Simulation summary

Zr5Nb9C4 [P4mm] / DFT (r2SCAN) / volume 16 Å3/atom
Sc2IrPt2Ge2 [Pbam], no spin / DFT (r2SCAN) / volume 17 Å3/atom
RbAgSe [P-6m2] / hybrid DFT (HSE06) / computed direct band gap 1.13 eV
murdochite (PbCu6O8) / DFT (r2SCAN) / E_f -0.8 eV per atom
Cs4SrSb2 [R-3m] / DFT (PBE) / volume 66 Å3/atom
MgPb5 [R-3] / DFT (r2SCAN) / volume 30 Å3/atom
gadolinium borate [P-1] / DFT (r2SCAN) / bulk modulus K 103 GPa [experiment: GdBO3 (monoclinic pseudo-vaterite, C2/c): bulk modulus 170 GPa (nanostructure, 300 K, synchrotron powder XRD in diamond anvil cell)]
NaMnB2O5 [C2/c] / r²SCAN+U / computed bandgap 1.8 eV
LiCuPaO4 [Imma] / DFT (r2SCAN) / E_f -2.5 eV per atom
UIr2Zn3 [P6/mmm] / DFT (PBE) / E_f -0.3 eV per atom
Ca4OCl6 [R3m] / DFT (PBE) / magnetic moment 0.0 Bohr magnetons per atom
Mg2ScCr3Se8 [R-3m] / DFT (r2SCAN) / volumetric mass density 4.60 g/cm3 / ΔE vs. competing phases 21 meV/atom / cohesive energy per atom 3.94 eV per atom
Zr3Cd [P63/mmc] / DFT (r2SCAN) / E_f 0.0 eV per atom
Rb2TlLuF6 [P21] / hybrid DFT (HSE06) / computed bandgap 5.4 eV
Li2InGaTe4 [I-42m] / HSEsol / computed direct band gap 1.60 eV / volumetric mass density 4.87 g/cm3 / ΔE vs. competing phases 14 meV/atom
IrZnAl2 [P42/mnm] / DFT (r2SCAN) / volumetric mass density 7.50 g/cm3 / cohesive energy per atom 4.56 eV per atom / total DOS at the Fermi energy 0.041 per eV per atom
CsTlF2 [P21/m] / r²SCAN+rVV10 / shear modulus G 11 GPa / Young's modulus 29 GPa
TlTaO3 [Pm-3m] / r²SCANh / computed direct band gap 1.49 eV / computed band gap with SOC 1.34 eV / volumetric mass density 10.95 g/cm3 / ΔE vs. competing phases 106 meV/atom
GaSeBr [Pmn21] / DD-r²SCANH with spin-orbit coupling / energy by which the lowest direct gap exceeds the band gap with the DD-r2SCANH functional 0.00 eV
K2PdS6 [P42/m] / r²SCAN+rVV10 / magnetic moment 0.0 Bohr magnetons per atom
MoSI [P-1] / DFT (r2SCAN) / magnetic moment 0.0 Bohr magnetons per atom
Sn3(P2S6)S [R3] / hybrid DFT (HSE06) / computed bandgap 2.0 eV
Ca2MgFeSn2 [P4/nmm], transition: Néel / PBE linear response, mean field / molecular-field Néel point from a linear-response calculation 327 K
cesium silver bismuth bromide double perovskite / DFT (r2SCAN) / computed bandgap 1.7 eV [experiment: band gap 2.19 eV (elpasolite (double perovskite), powder, indirect)]
La3V2N6 [I4/mmm] / DFT (PBE) / volume 14 Å3/atom [experiment: volume 14.01 Å³/atom (diffraction)]
NiFeO2(OH) [R3m] / r²SCAN+rVV10 / maximum local magnetic moment 3.70 μ_B / volume magnetization μ0M 0.00 T / FM stabilisation energy against the most favourable competing order -127 meV per magnetic atom
NaCdCl3 [R-3m] / HSE06+D3 / computed bandgap 4.3 eV
HgTaS3 [Cmcm] / DFT (r2SCAN) / E_f -0.7 eV per atom
iridium oxide [P42/mnm] / r²SCANh / magnetic moment 0.3 Bohr magnetons per atom
LiPS3 [C2/m] / DFT (r2SCAN) / volume 21 Å3/atom [experiment: volume 20.67 Å³/atom (diffraction)]
Dy3HgC [Pm-3m] / r²SCAN+rVV10 / volume 23 Å3/atom
GdPd3B [Pm-3m] / DFT (r2SCAN) (remark: the magnetic order is undecided) / magnetic moment 0.0 Bohr magnetons per atom